Sr2Ni6Sn (C2/m) by HSE → N(E) within ~0.2 eV of E_F 0.294 states/eV per atom
NaCl-type mercury selenide, at 1.5 GPa by r²SCAN → V/N 23.3 Å³ per atom; vs experiment: HgSe (F-43m) at ambient pressure: volume 28.15 Å³/atom (diffraction)
SnTiBr6 (Fm-3m) by r²SCAN → calculated band gap 1.50 eV
2H-tantalum diselenide (P63/mmc), uniaxially strained by +1.2% along [1-100] by r2SCAN+D3(BJ) → unit-cell edge length c 12.96 Å, density 8.370 g/cc, average nearest-neighbor distance 2.591 Å, min. Se–1NN distance 2.591 Å, distance from Se to its farthest first-shell neighbor 2.603 Å, average Poisson strain -0.248 %; vs experiment: unstrained TaSe2 (2H, P63/mmc): density 8.66 g/cm³; unstrained TaSe2 (P63/mmc): a = 3.43, c = 12.71 Å (powder X-ray diffraction)
rhombohedral vanadium tungsten zirconium carbide VWZr2C4 (R-3m), in the VWTi2C4 lattice by r²SCAN → average nearest-neighbor distance 2.113 Å, average of the 6 shortest interatomic distances from the Zr site 2.212 Å
Ir2GeSi (P4/nmm) by PET-OMat-S (machine-learned potential) (remark: without LO-TO splitting) → highest-frequency Γ mode without LO–TO splitting 363 cm⁻¹
hexagonal cesium strontium antimonide CsSrSb (P63/mmc) by SCAN+rVV10 → V/N 38.8 Å³ per atom
tetragonal intermetallic Ru2MoNiAl4 (P4mm) by PET-OMat-S (machine-learned potential) → compression modulus 176 GPa
monoclinic ordered In0.6Sc0.4N (C2/m), uniaxially strained by +2% along [001] by r²SCAN → cell length a 10.73 Å, b lattice parameter 3.257 Å, unit-cell edge length c 8.139 Å, density 6.776 g/cc, average nearest-neighbor distance 2.286 Å, min. Sc–1NN distance 2.261 Å
ZnInGaSe3Te (P1), -1.2% uniaxial strain along [100] by PBEsol+D3 → calculated band gap 1.00 eV
tetragonal intermetallic NpNi2Sn2 (I4/mmm) by GGA-PBEsol → V/N 19.1 Å³ per atom
orthorhombic intermetallic CoFe2Ni5 (Cmmm) by GGA-PBEsol → N(E) within ~0.2 eV of E_F 0.851 states/eV per atom, spin polarisation near the Fermi level -63.06 %, maximum spin magnetic moment on a single atom 2.708 μ_B
monoclinic GeH3BCl5NSi (P21/m) by rVV10 → E_f -0.79 eV per atom
monoclinic TaMo3Se6Te2 (Cm) by rVV10 → V/N 23.0 Å³ per atom
GeSiO4 (Fdd2), +1.5% uniaxial strain along [001] by GGA-PBEsol → harmonic mean of the directional hole effective masses 2.241 m_0, energy relative to the unstrained structure 0.688 meV per atom, axial stress under uniaxial loading (tensile positive) 1.006 GPa
monoclinic Ag2ZnSiO4 (Pc), ε_biax = +0.5% in the (010) plane by r²SCAN → calculated band gap 1.02 eV
LiCa2AgCl6 (R3), at 2 GPa by N12 → strong optical absorption onset E_onset at 10 μm⁻¹ 5.306 eV, reflectance at 589 nm 9.176 %, RI at 589 nm 1.869, k (589 nm) 0.000, RI at 193 nm 2.509, k (193 nm) 0.523
rhombohedral lanthanum lead iodide La2PbI2 (R-3m), ε_biax = -1% in the (001) plane by r2SCAN+D3(BJ) → V/N 40.2 Å³ per atom
orthorhombic PbS (lead sulfide) (Cmcm), at 8 GPa by LDA → strong optical absorption onset E_onset at 10 μm⁻¹ 1.490 eV, reflectance at 589 nm 51.33 %, RI at 589 nm 5.335, k (589 nm) 1.928, RI at 193 nm 1.087, k (193 nm) 2.187; vs experiment: PbS (galena, Fm-3m) at ambient pressure: refractive index 4.3 (at 589 nm)
Al6NP4As (P3m1) by GGA-PBEsol → E_f -0.52 eV per atom
orthorhombic intermetallic TaVNi6 (Pmm2), ε_biax = +1.2% in the (010) plane by PET-OMat-S (machine-learned potential) → V/N 11.9 Å³ per atom
monoclinic francium rubidium potassium chloride FrRbK2Cl4 (P2/m), in the CsRbK2Cl4 lattice by HSE → calculated band gap 6.00 eV
cubic vanadium nickel phosphide V6NiP (Pm-3) by r²SCAN → N(E) within ~0.4 eV of E_F 1.003 states/eV per atom, spin polarisation near the Fermi level 5.37 %, maximum spin magnetic moment on a single atom 0.452 μ_B
CoCu (R-3m) by r²SCAN → magnetic moment 0.88 μ_B/atom